Computed values

DFT (PBEsol) run on bismuth orthoniobate (BiNbO₄) (space group Cmc2₁, #36), -1% biaxial strain in the (001) plane finished: static dielectric constant = 102 [experiment: unstrained BiNbO4 (Pnna): static permittivity 41.5 (ceramic, microwave, with 0.4 wt% B2O3 sintering aid, sintered 960 C)]
r2SCAN meta-GGA run on wurtzite gallium(III) phosphide, -0.75% biaxial strain in the (10-10) plane finished: static dielectric constant = 11 [experiment: unstrained GaP (zincblende, F-43m): static permittivity 11.1 (298 K)]
DFT (PBEsol) run on Zn₂AsI (space group I4̄2d, #122) (remark: doubtful) finished: static dielectric constant = 13
r2SCAN+D3(BJ) run on Mg₂SnGeO₆ (space group C2/m, #12) finished: static dielectric constant = 17
DFT (PBEsol) run on Ba₄RhAsBrCl (space group P2/m, #10), +1% uniaxial strain along [010] (remark: doubtful) finished: static dielectric constant = 23
DFT (PBEsol) run on Ga₄BP₅ (space group I4̄, #82) finished: static dielectric constant = 13
r2SCAN+D3(BJ)-ATM run on KYS₂ (space group R3̄m, #166), -1% biaxial strain in the (11-20) plane finished: static dielectric constant = 10
DFT (PBEsol) run on Mg₂AgInSe₄ (space group I4̄2m, #121), +1.5% biaxial strain in the (100) plane, other dimensions held (remark: doubtful) finished: static dielectric constant = 10
DFT (PBEsol) run on chalcopyrite silver aluminum diselenide, +1% uniaxial strain along [001] (remark: doubtful) finished: static dielectric constant = 10
r2SCAN meta-GGA run on Ba₂LaSbO₆ (space group C2/m, #12) finished: static dielectric constant = 22 [experiment: Ba2LaSbO6 (R-3): static permittivity 15.8 (polycrystal, resonant modes of a filled microwave cavity)]
DFT (PBEsol) run on BaZnOTe (space group P6₃mc, #186) finished: static dielectric constant = 12
r2SCAN+D4 run on CaCu₂SiS₄ (space group I4̄2m, #121) finished: static dielectric constant = 10
DFT (PBEsol) run on Ba₂CaSnSe₃S (space group Pm, #6) finished: static dielectric constant = 23
DFT (PBEsol) run on lithium hexafluorostannate (Li₂SnF₆) (space group P3̄1m, #162) finished: static dielectric constant = 7
r2SCAN meta-GGA run on LiTiRhPb (space group F4̄3m, #216), -0.5% uniaxial strain along [001] finished: static dielectric constant = 35
DFT (PBEsol) run on scheelite LuNbO4 (space group I41/a) finished: static dielectric constant = 23 [experiment: LuNbO4 (C2/c): static permittivity 17.4 (ceramic, microwave frequency (GHz))]
r2SCAN meta-GGA run on CdBe₂S₂Se (space group C222, #21) finished: static dielectric constant = 17
DFT (PBEsol) run on KLaTi₂O₆ (space group C2/m, #12) finished: static dielectric constant = 18
r2SCAN+D3(BJ)-ATM run on InAl₃PAs₃ (space group Pmm2, #25) finished: static dielectric constant = 11
DFT (PBEsol) run on Rb₂SrCd₂S₄ (space group C2/m, #12), +2% biaxial strain in the (001) plane finished: static dielectric constant = 11
r2SCAN meta-GGA run on LiHfIrGe (space group F4̄3m, #216), +4.5% shear strain between [001] and [110] finished: static dielectric constant = 26
DFT (PBEsol) run on GaAl₄Sb₅ (space group R3m, #160) (remark: doubtful) finished: static dielectric constant = 14
DFT (PBEsol) run on Cs2SiCl6 (space group Fm-3m) finished: static dielectric constant = 6
DFT (PBEsol) run on Ag₄TeS₇ (space group P1, #1), +1.2% biaxial strain in the (001) plane (remark: doubtful) finished: static dielectric constant = 14
DFT (PBEsol) run on chalcopyrite CuBSe₂, +1.5% biaxial strain in the (001) plane, other dimensions held finished: static dielectric constant = 11
r2SCAN meta-GGA run on SiO2 (space group C2), -0.75% uniaxial strain along [100] finished: static dielectric constant = 3 [experiment: unstrained SiO2 (amorphous, vitreous silica): static permittivity 3.75]
DFT (PBEsol) run on Zn₅S₄Te (space group I4̄m2, #119) (remark: doubtful) finished: static dielectric constant = 10
r2SCAN meta-GGA run on Ag₂GaBSe₃S (space group P1, #1) finished: static dielectric constant = 10
r2SCAN meta-GGA run on Mg₂ScTaO₆ (space group R3, #146), +1.5% biaxial strain in the (0001) plane, other dimensions held finished: static dielectric constant = 20
r2SCAN meta-GGA run on rhombohedral LaAlO3 (space group R-3c), -4.5% biaxial strain in the (0001) plane, other dimensions held finished: static dielectric constant = 21 [experiment: unstrained LaAlO3 (rhombohedral perovskite, R-3c): static permittivity 23 (298 K)]
r2SCAN meta-GGA run on BaSrHf2O6 (space group R3) finished: static dielectric constant = 13
r2SCAN meta-GGA run on Li2In2SeS3 (space group C2) finished: static dielectric constant = 8